Computed values

formula	symmetry	case	method	calculated band gap [eV]	lab value
Al3BNP3	Amm2	-	GGA-PBE	0.00	-
ZnSiCS(11$\bar{2}$0) surface	R3m	t$_{film}$ = 9.9 Å	HSE06@PBE	1.94	-
Pb$_{3}$S$_{2}$Se(110) surface	I4/mmm	t$_{film}$ = 9.1 Å	GGA-PBE	0.87	-
InGaAs2	-	(100) film, about 12 Å thick ({11-20} on the underlying hexagonal axes)	HSE06	1.64	-
GaPSe$_{4}$(100) surface	I$\bar{4}$	t$_{film}$ = 6.0 Å	HSE06@PBE	2.48	-
ordered NaCl$_{0.6}$I$_{0.4}$	C2/m	-	HSE06@PBE	4.37	-
Ba2TiO4	I4/mmm	-	r²SCAN	2.15	-
Bi$_{2}$Sb$_{2}$Te$_{3}$Se$_{3}$	Pm	-	revTPSS	0.00	-
Pt2Mo-type MoNi2	Immm	-	LDA	0.00	-
ordered GaSe$_{0.25}$S$_{0.75}$	Cm	freestanding sheet, N = 2 layers	PBE+D3	1.90	-
AlIn3N4	Pm-3m	-	r2SCAN+D3(BJ)	0.84	-
Zn$_{3}$S$_{2}$Se	Imm2	-	PBEsol+D3(BJ)	1.98	-
Nb$_{3}$WS$_{4}$Te$_{4}$	R3m	-	PBE+D3(BJ)	0.00	-
CdCl$_{2}$	R$\bar{3}$m	freestanding sheet, N = 2 layers	HSE06@PBE	5.03	bulk CdCl2 (R-3m): band gap = 6.4 eV (single crystal, near-normal-incidence reflectance)
W$_{2}$TiVS$_{5}$Te$_{3}$	Cm	-	LDA	0.00	-
alpha-MgH$_{2}$(001) surface	-	t$_{film}$ = 12.0 Å	HSE06@PBE	4.47	-